Q: What does rigid-ion Morse (force field) give for pyrite-type SnO2 in Pa-3?
A: The bulk modulus is 230 GPa.
In experiments on it, the bulk modulus is 307 GPa (powder, diamond-anvil X-ray diffraction).

Task: estimate the PET-OMat-S (machine-learned potential) result for titanium silicide (TiSi₂) in Immm.
Answer: formation energy -0.39 eV/atom
In experiments on TiSi2 (Fddd), the formation enthalpy is -170 kJ/mol, or -0.59 eV per atom (give or take 0.029, by high-temperature calorimetry).

Q: What does PBEsol give for a 2D slab of hafnium selenide (HfSe₂) (remark: without LO-TO splitting)?
A: The highest zone-center phonon frequency is 227 cm-1.

Task: estimate the MACE-MPA-0 (machine-learned potential) result for cobalt iridium silicide (CoIr₃Si₄) in Pm.
Answer: volume 13.8 Å³/atom

Task: estimate the r2SCAN result for hafnium molybdenum nitride (HfMoN₂) in Pnnm.
Answer: density of states within about 0.2 eV of the Fermi level 0.412 states/eV per atom

Q: What does PBE+rVV10L give for CrGa4 in Im-3m?
A: The volume is 17.9 Å³/atom.

Q: What does HSE06@PBE give for K₂NaAsCl₆ in Fm3̄m (at 1 GPa)?
A: The calculated band gap is 4.03 eV.

Q: What does PBEsol give for Ni4GeSi in Pmc21?
A: The density of states within about 0.4 eV of the Fermi level is 0.434 states/eV per atom.

Q: What does PBE give for ZnBC in P6̄m2?
A: The formation energy is 0.27 eV/atom.

Task: estimate the r2SCAN result for Cs₂AgPBr₆ in P4/mmm.
Answer: calculated band gap 0.00 eV

Task: estimate the HSE06@PBE result for Zr₃Ge₃N₈ in Imm2 (+2% uniaxial strain along [001], other dimensions held).
Answer: calculated smallest direct gap 2.101 eV

Q: What does PBE give for MgGeO₃ ilmenite (on the lattice of MgCoO3)?
A: The mean distance to the nearest neighbour is 1.895 Å and the mean distance from the Ge site to its 6 nearest neighbours is 1.913 Å.

Task: estimate the PBEsol result for ordered Ga₀.₆₂₅Al₀.₃₇₅P₀.₅As₀.₅ in P1 (on the lattice of In5Al3P4As4) (remark: without LO-TO splitting).
Answer: highest zone-center phonon frequency 354 cm-1

Task: estimate the HSE06 result for calcium magnesium silicide (CaMgSi) in Pnma (remark: doubtful: the step to a band edge, which was taken from another method's bands, may not hold here).
Answer: calculated smallest direct gap 0.320 eV
Experimentally, CaMgSi (Pnma) has a band gap of 0.26 eV (photoemission).

Task: estimate the LDA result for InVNAs in P3m1 (remark: doubtful).
Answer: volume 16.4 Å³/atom

Task: estimate the r2SCAN result for SnCO₄ in R3̄m.
Answer: volume 18.0 Å³/atom

Task: estimate the PBE result for rhodium sulfide (Rh₂S₃) in R3̄c.
Answer: lowest optical phonon at the zone centre (negative if imaginary) 157.2 cm⁻¹

Task: estimate the TPSS result for α-Si₃N₄.
Answer: calculated band gap 4.75 eV
In the lab, Si3N4 (P31c) shows an optical gap of 5.6 eV (powder, diffuse reflectance edge).

Task: estimate the revPBE result for wurtzite InN in P63mc.
Answer: volume 16.4 Å³/atom
Experiment gives it a volume of 15.39 Å³/atom (diffraction).

Task: estimate the r²SCAN+D4 result for gallium nitride (GaN).
Answer: lowest optical phonon at the zone centre (negative if imaginary) 142.5 cm⁻¹, mean electronic relative permittivity 5.380, long-wavelength refractive index (mean over directions) 2.319 and birefringence (extraordinary less ordinary index) 0.034
Measurements on GaN (P63mc) find an electronic permittivity of 5.35 (wurtzite, high-frequency) and a refractive index of 2.5 (wurtzite, 298 K, near band gap energy).

Q: What does PET-OMAD-S (machine-learned potential) give for ordered Al₀.₅In₀.₅ in Imma?
A: The volume is 21.2 Å³/atom.

Q: What does PBE give for Si₃GeSn₂ in Cm?
A: The formation energy is 0.12 eV/atom.

Task: estimate the HSE06@PBE result for SnCSi2O8 in C2 (+3% biaxial strain in the (010) plane).
Answer: calculated band gap 4.71 eV

Task: estimate the r2SCAN result for indium chromium tin oxide (In₆Cr₂SnO₈) in Immm.
Answer: largest spin moment on one atom 3.650 μB

Q: What does PET-OMAD-S (machine-learned potential) give for lead titanium tin oxide (PbTi₂SnO₆) in P4mm (-1.5% biaxial strain in the (110) plane)?
A: The volume is 12.6 Å³/atom.

Task: estimate the SevenNet-l3i5 (machine-learned potential) result for palladium selenide (PdSe) in P4₂/m.
Answer: volume 20.6 Å³/atom
Experiment gives PdSe (P42/mbc) a volume of 19.50 Å³/atom (153 K, diffraction).

Task: estimate the PBE result for hexagonal close-packed Re (-1.6% uniaxial strain along [1-100]) (remark: doubtful).
Answer: mean Fermi velocity 5.038 10⁵ m/s

Q: What does PBEsol give for Mo2PtCo in P3m1?
A: The net magnetic moment is 0.16 μB/atom.

Task: estimate the PET-OMat-S (machine-learned potential) result for scandium indium aluminum nitride (Sc₄InAlN₆) in C2/m (+1% uniaxial strain along [001]).
Answer: energy relative to the unstrained cell 1.132 meV/atom and uniaxial stress, positive in tension 3.212 GPa

Task: estimate the PET-OMat-S (machine-learned potential) result for TiTaSiGe in Pmmm.
Answer: formation energy -0.32 eV/atom

Q: What does PBE give for B2 ZrRh?
A: The density is 9.024 g/cm³, the mean distance to the nearest neighbour is 2.852 Å, the lattice constant a is 3.293 Å and the mean distance from the Zr site to its 8 nearest neighbours is 2.852 Å.
When it is measured, a = 3.295 Å (diffraction).

Task: estimate the WC result for CoAu2InBi in P3m1 (on the lattice of CoAu2InSb).
Answer: density of states within about 0.2 eV of the Fermi level 1.022 states/eV per atom, spin polarisation near the Fermi level -60.29 % and largest spin moment on one atom 1.681 μB